Computed values

Compound; Space group; System; Theory; Remark; Result; lab value
MoCo3; #166; -; BEEF-vdW; doubtful: it includes the strain energy of another functional's geometry; formation energy per atom 0.00 eV atom⁻¹; MoCo3 (P63/mmc): formation enthalpy = -21.2 kJ/mol (298 K, solid-electrolyte emf data)
ZnAl2SnN4; #6; -; DFT (r2SCAN); -; average distance from the Al site to its 4 nearest neighbors 1.929 Å; -
CsCl-type CsBr; Pm-3m; -2.4% biaxial strain in the (110) plane, other dimensions held; EV93; -; conduction-band effective mass 0.54 m_0; -
Mn2CrSi; #139; -; DFT (PBEsol); doubtful; "mean density of states in a window of roughly ±0.2 eV centred on EF 1.094 states/eV per atom; DOS spin polarization near EF 24.25 %; maximum site-projected spin moment 1.695 μ_B; magnetocrystalline anisotropy energy (positive for an easy axis) -0.004 meV atom⁻¹; magnetocrystalline anisotropy energy density (positive for an easy axis) -0.057 MJ/m³; orbital part of the moment on the most strongly magnetic element 0.002 μ_B"; -
Li3ScBi2; #164; in the unit cell of Li3YBi2; DFT (PBEsol); -; mean density of states in a window of roughly ±0.2 eV centred on EF 0.161 states/eV per atom; -
ordered Ba0.75Sr0.25CuO2; #8; +2% biaxial strain parallel to (010); optPBE-vdW; -; theoretical bandgap energy 0.00 eV; -
BaSrGa2H10; Imm2; -; DFT (r2SCAN); -; formation energy per atom -0.30 eV atom⁻¹; -
PuAl3; #221; +4.5% biaxial strain parallel to (001); rVV10; -; "mean density of states in a window of roughly ±0.4 eV centred on EF 1.176 states/eV per atom; strain energy 35.21 meV atom⁻¹; avg. in-plane stress (+ = tension) 5.703 GPa"; -
ordered Ba0.25Sr0.75O2; #69; ε = -3% along [001], all other strain components zero; hybrid DFT (HSE06); -; "avg. NN distance rNN 1.830 Å; shortest center-to-vertex distance in the Sr coordination polyhedron 2.491 Å; maximum first-shell Sr–neighbour separation r_max 2.611 Å"; -
In2Te3; #44; -; vdW-DF-C09; -; volume 35.0 Å3/atom; In2Te3 (F-43m): volume = 35.18 Å³/atom (diffraction)
Sc2H2FBr3; #156; -; PET-MAD-S 1.6+D3(BJ) (machine-learned potential); -; "G_VRH 24.87 GPa; Young's modulus E in the Hill approximation 62.66 GPa; second-order elastic constant C11 147.2 GPa; second-order elastic constant C12 48.16 GPa; second-order elastic constant C13 9.51 GPa; second-order elastic constant C33 44.19 GPa"; -
Hg3Cu7; #12; ε = +3% along [001], all other strain components zero; DFT (r2SCAN); -; "mean density of states in a window of roughly ±0.2 eV centred on EF 0.269 states/eV per atom; tension-positive uniaxial stress 4.046 GPa"; -